Calculations on the Al_Ge defect (6-fold site) in Ge2SiN4 [Imma, #74] (1 in every 8 substituted) with DFT-PBEsol (remark: doubtful) yield a substitutional energy of -1.3 eV.
With DFT-PBEsol, we obtain for Pd2GeSi(100) [P2_1, #4] (film thickness 4.9 Å) a mean density of states in a window of roughly ±0.2 eV centred on E_F of 0.254 states/eV per atom.
Calculations on ScAlN2 [P3m1, #156] with DFT (LDA) (remark: doubtful: it includes the strain energy of another functional's geometry) yield an enthalpy of formation of -1.8 eV/atom.
With DFT-PBEsol, we obtain for the Pd_Pt^0 defect (site 2 of 2) in PdPt3S4 [Fmmm, #69] (24 atoms per supercell, pure elements as reference) a defect formation enthalpy ΔH_f of 0.1 eV.
With DFT (LDA), we obtain for rutile-type iridium oxide an enthalpy of formation of -1.3 eV/atom. As measured, it has a formation enthalpy of -0.86 eV/atom.
Calculations on RuPdGe2(010) [Pmn2_1, #31] (film thickness 17.4 Å) with DFT-PBE yield a surface energy of 1.9 J m⁻².
Calculations on the V_Ti^0 defect (next to 3 C and 3 N) in Ti4CN3 [R-3m, #166] (32 atoms per supercell, pure elements as reference) with DFT (r2SCAN) (remark: doubtful: it includes the strain energy of another functional's geometry) yield a defect formation enthalpy ΔH_f of 5.3 eV.
Calculations on LiGe2N3 [Cmc21] with DFT (r2SCAN) yield a calculated largest eigenvalue gap in the neighborhood of the Fermi level of 3.483 eV and a calculated energy separation between the highest filled and lowest empty states of 3.483 eV. Experiment gives it a band gap of 4.16 eV.
With DFT-PBEsol, we obtain for D023 zirconium trialuminide(100) (film thickness 8.0 Å) a workfunction of 4.3 eV. In experiments on ZrAl3 (phase not stated), the work function is 3.31 eV (1400 K, approximate).
Calculations on the (100) surface of WGeSi [I4mm] (4.9 Å film) with DFT-PBE yield a mean density of states in a window of roughly ±0.2 eV centred on E_F of 0.474 states/eV per atom.
With DFT-PBEsol, we obtain for InAlPAs(11-20) [R3m, #160] (film thickness 4.1 Å) an electron affinity (EA) of 3.7 eV.
With PW91, we obtain for rock-salt magnesium oxide(001) (film thickness 8.5 Å) a calculated VBM–CBM gap of 3.5 eV. In experiments on bulk MgO (rocksalt, Fm-3m), the band gap is 7.67 eV (direct).
Calculations on the Sb_Se defect (next to 3 In) in InGaSe2 [R3m, #160] (dopant: Sb, 12.5%) with hybrid DFT (HSE06) yield a calculated largest eigenvalue gap in the neighborhood of the Fermi level of 0.802 eV and a calculated energy separation between the highest filled and lowest empty states of 0.000 eV.
With PBE+D3, we obtain for CdHgZn2S4(010) [Cm, #8] (film thickness 7.9 Å) a calculated smallest direct gap of 1.853 eV.
Calculations on HfTiSi4 [C2/m, #12] with PET-MAD-S 1.6 (machine-learned potential) yield an enthalpy of formation of -0.5 eV/atom.
With DFT-PBE, we obtain for the V_Pb^0 defect (next to 3 C) in a sheet of Pb3Si2C3 (32 atoms per supercell, pure elements as reference) a defect formation enthalpy ΔH_f of 0.8 eV.
Calculations on the (0001) surface of alpha-quartz SiO2 [P3221] (16.3 Å film) with DFT-PBEsol yield an electron affinity (EA) of 4.6 eV. Experimentally, SiO2 (phase not stated) has an electron affinity of 0.9 eV.
Calculations on a thin (101)-oriented layer of Hf2Ge (~8 Å thick, outermost Hf replaced by Al) with DFT-PBEsol yield a mean density of states in a window of roughly ±0.2 eV centred on E_F of 0.415 states/eV per atom.
Calculations on a neutral Li vacancy (next to 6 Li and 4 N) in Li16Nb2N8O [R-3] (27-atom cell) with DFT-PBE yield an average outward displacement of the defect's nearest neighbors of -0.081 Å and a maximum host-atom displacement of 0.220 Å.
Calculations on monoclinic zirconia [P2_1/c, #14] with revPBE yield a calculated largest eigenvalue gap in the neighborhood of the Fermi level of 3.673 eV and a calculated energy separation between the highest filled and lowest empty states of 3.673 eV. Experimentally, ZrO2 (P21/c) has a band gap of 5.83 eV (monoclinic, direct).
Calculations on the Bi_Hf defect (site 2 of 2) in Hf4TiSe10 [C2/m, #12] (dopant: Bi, 12.5%) with PBE+D3(BJ) (remark: doubtful) yield a mean density of states in a window of roughly ±0.4 eV centred on E_F of 0.170 states/eV per atom.
With DFT-PBE, we obtain for MgCd2ZnCo2O6 [Cm, #8] an enthalpy of formation of -1.2 eV/atom.
Calculations on a freestanding sheet of Al3Se2S with DFT-PBE yield an enthalpy of formation of -0.8 eV/atom.
Calculations on the Na_Pd^0 defect in NaPd3O4 [Pm-3n, #223] (supercell of 32 atoms) with DFT (r2SCAN) (remark: doubtful) yield a mean density of states in a window of roughly ±0.4 eV centred on E_F of 0.506 states/eV per atom.